Simulation summary

Formula & Space group & Case & Functional & Remark & Calculated band gap [eV] & expt. \\
\hline
Ti2PtPdCu2Al2 & P-4m2 & - & WC & - & 0.0 & - \\
Fr2RbH3 & I4/mmm & - & HSE06 & - & 3.1 & - \\
monoclinic ordered TaAl$_{0.5}$Ga$_{0.5}$B & Pm & - & HSE06 & - & 0.0 & - \\
Mg2Sn2Se3Te & Cm & -2% biaxial strain in the (100) plane & CAM-B3LYP & - & 2.6 & - \\
orthorhombic Zr$_2$PtPd & Cmmm & - & TM & - & 0.0 & - \\
rhombohedral WVTe$_4$ & R3m & at the lattice parameters of WMoTe$_4$ & HSE06 & - & 0.5 & - \\
Pd6CuAg2Zn3 & P-1 & - & SG4 & - & 0.0 & - \\
tetragonal BaCu$_2$Ga$_2$ & I4/mmm & - & HSEsol & - & 0.0 & - \\
rhombohedral SbN$_9$ & R$\bar{3}$ & at a pressure of 2 GPa & evGW@r2SCAN & - & 4.9 & - \\
orthorhombic GaTaO$_4$ & Cmmm & under uniaxial strain of +3% in the [100] direction, other dimensions fixed & r2SCAN & - & 2.4 & unstrained GaTaO4 (P2/c): band gap 4.61 eV (powder, diffuse reflectance) \\
tetragonal MgAg$_2$SiTe$_4$ & I$\bar{4}$2m & -1% (100) biaxial strain & B1WC & - & 1.4 & - \\
orthorhombic InBiO$_4$ & Cmcm & - & r2SCANh & - & 1.3 & - \\
tetragonal Pd$_4$SO$_3$ & I$\bar{4}$2m & - & PBEsol+DMFT & - & 0.0 & - \\
orthorhombic V$_3$Ge$_2$Sn & Imm2 & - & HSE06 & doubtful & 0.0 & - \\
tetragonal BaMgO$_2$ & P4/nmm & at a pressure of 16 GPa & r2SCAN & - & 3.3 & - \\
Tl2CdZnF6 & P4/mmm & - & HSE06 & - & 5.1 & - \\
PbClI & P3m1 & - & r2SCAN+rVV10 & - & 2.9 & - \\
triclinic ordered AlTe$_{0.75}$Se$_{0.25}$At & P1 & - & HSE06+D3(BJ) & - & 1.9 & - \\
CaGe2P2 & C2/m & - & optB88-vdW & - & 0.0 & - \\
β-Sn & I41/amd & - & HSE06 & - & 0.0 & band gap 0 eV (a metal, no gap) \\
orthorhombic TiO$_2$ & Pna2$_1$ & - & HISS & - & 5.9 & TiO2 (anatase, I41/amd): band gap 3.26 eV \\
triclinic ordered Cd$_{0.5}$Zn$_{0.5}$SiSb$_{0.5}$P$_{1.5}$ & P1 & at a pressure of 6 GPa & TASK & - & 1.6 & - \\
orthorhombic ordered Ga$_{0.5}$Al$_{0.5}$P$_{0.25}$As$_{0.75}$ & Amm2 & - & PBEsol & - & 1.0 & - \\
tetragonal BaCdIn$_3$ & I4mm & - & r2SCAN+rVV10 & - & 0.0 & - \\
orthorhombic La$_3$CuGe$_3$ & Imm2 & -1% (001) biaxial strain & HISS & - & 0.0 & - \\
tetragonal NiAu & P4/nmm & at a pressure of 8 GPa & HSE06 & doubtful: the cell isn't fully relaxed & 0.0 & - \\
tetragonal Rb$_2$SeI$_4$ & I4/mmm & at the lattice parameters of K$_2$SeI$_4$ & PBEsol & - & 1.4 & - \\
orthorhombic SiSe2 & Ibam & - & HSE06+D3(BJ) & - & 2.7 & SiSe2 (phase not stated): band gap 2.4 eV \\
trigonal ordered In$_{0.5}$Al$_{2.5}$N$_2$P & P3m1 & at the lattice parameters of GaAl$_5$N$_4$P$_2$ & PBEsol & - & 0.0 & - \\
orthorhombic PtRh$_3$ & Cmmm & - & HISS & - & 0.0 & - \\
tetragonal CaIn$_2$Te$_4$ & I4/m & - & HSE06 & - & 1.8 & - \\
triclinic AlGaNP & P1 & - & HSE06+D3(BJ) & - & 0.0 & - \\